tetragonal Zn2SnSiAs4 (space group I-4) | r²SCAN | density ρ 5.14 g/cm³ | signed distance to the hull of all other phases (positive above) 7 meV/atom | cohesive energy (E_coh) 3.06 eV/atom
Tm2GaSi (space group P21/m) | r²SCAN | density ρ 8.40 g/cm³ | signed distance to the hull of all other phases (positive above) -13 meV/atom | DOS at EF 0.52 per eV per atom
orthorhombic YRuB2 (space group Pnma) | isotropic Eliashberg theory in PBEsol | superconducting critical temperature Tc from the isotropic Eliashberg equations 17.1 K [observed: superconducting temperature 7.8 K (roughly, by magnetic susceptibility, on a polycrystal)]
orthorhombic Cu6Ag (space group Immm) | r²SCAN | shear modulus of elasticity 48 GPa | modulus of elasticity 130 GPa